Compound, Symmetry, System, Functional, Remark, Result, experimental value
FeLaBaO4, No. 107, -, GGA-PBEsol, -, average DOS within approximately ±0.4 eV of the Fermi level 0.294 states/eV per atom; spin polarization near the Fermi level -52.78 %; maximum site-projected spin moment 2.772 Bohr magnetons, -
SnRh2Y, No. 139, "Al-on-Sn substitution, 1 in 8", OFR2, doubtful: it includes the strain energy of another functional's geometry, substitution energy E_sub -0.25 eV, -
Mo4W2Ta2Ti, No. 12, "(100) face, 6.4 Å film", BEEF-vdW, -, average DOS within approximately ±0.2 eV of the Fermi level 0.910 states/eV per atom, -
ZnLi4N2, No. 166, "(11-20) face, 9.0 Å film", LDA, -, calculated smallest direct gap 1.349 eV, -
SnZnCa, No. 63, -, GGA-PBEsol, -, volume per atom 23.6 A^3/atom, SnZnCa (P63mc): volume 23.86 Å³/atom (diffraction)
Sc2GeTe, No. 194, -, r2SCAN+rVV10, -, average DOS within approximately ±0.2 eV of the Fermi level 0.161 states/eV per atom, -
LiUN2, I41/amd, "O substituting for N, 1 in 16", r²SCAN, doubtful: it includes the strain energy of another functional's geometry, substitution energy E_sub -2.76 eV, -
Mo5Ta3, No. 123, "neutral Mo-site vacancy (next to 2 Mo and 6 Ta), 32-atom cell", r²SCAN, -, mean outward relaxation of the nearest neighbours around the defect -0.042 Å; maximum change in position of a host atom 0.052 Å, -
Al2GaMg2, No. 10, "(100) face, 13.0 Å film", PET-MAD-S 1.6 (machine-learned potential), doubtful, surface energy γ 0.81 J/m2, -
Cd4SnS4Se, Cm, "neutral S vacancy (site 1 of 4), 30-atom cell", r²SCAN, "doubtful: the average over energy may be far from the value at the Fermi level itself, and can even change the other way", average DOS within approximately ±0.4 eV of the Fermi level 0.058 states/eV per atom, -
Sc2Pd2Ag, P4/mbm, "neutral Sc-on-Ag antisite, 30-atom cell", BEEF-vdW, -, average DOS within approximately ±0.4 eV of the Fermi level 0.743 states/eV per atom, -
Al, Fm-3m, -, r²SCAN, -, cell length a 3.988 Å, a = 4.05 Å
Na2PtS2, Immm, "(010) surface, 13.2 Å film", LDA, -, CBM depth below vacuum 4.43 eV, -
Sc3Pt2Ag3, P-62m, "(10-10) surface, 12.5 Å film", rev-vdW-DF2, -, electron work function 3.84 eV, -
ZrCrGe, P-62m, "(10-10) surface, 17.5 Å film", PBEsol+DMFT, -, calculated VBM–CBM gap 0.00 eV, -
PtIrGe2, No. 11, "(001) face, 18.6 Å film", r2SCAN+SOC, -, average DOS within approximately ±0.2 eV of the Fermi level 0.283 states/eV per atom, -
Zn4Au3Rh2, No. 164, "(0001) face, 8.2 Å film", PBEsol+DMFT, -, largest local d moment surviving at long times in the paramagnet 0.063 Bohr magnetons; largest instantaneous d-shell moment m_inst 1.044 Bohr magnetons; effective mass enhancement 1.071, -
YbH2O2Cl, No. 11, "(010) face, 3.5 Å film", r²SCAN, 4f levels left out, calculated smallest direct gap 5.422 eV, -
NaSr3Sb2H, Immm, -, GGA-PBEsol, -, lowest optical-branch frequency at the BZ center (negative for an imaginary mode) 39.39 cm⁻¹, -
InSrClBr2, No. 11, "(010) face, 11.8 Å film", PET-OMAD-S (machine-learned potential), -, surface energy γ 0.20 J/m2, -
TlLaI, -, 2D form, mBEEF, -, ionization potential 4.32 eV, -
Mg5CdO6, No. 8, -, r²SCAN, -, volume per atom 12.5 A^3/atom, -
Hg4MgSeTe4, No. 44, "(100) face, 9.1 Å film", HSE, -, calculated VBM–CBM gap 1.48 eV, -
Zr2SbP, P63/mmc, "(11-20) surface, 3.8 Å film", GGA-PBEsol, -, average DOS within approximately ±0.2 eV of the Fermi level 0.531 states/eV per atom, -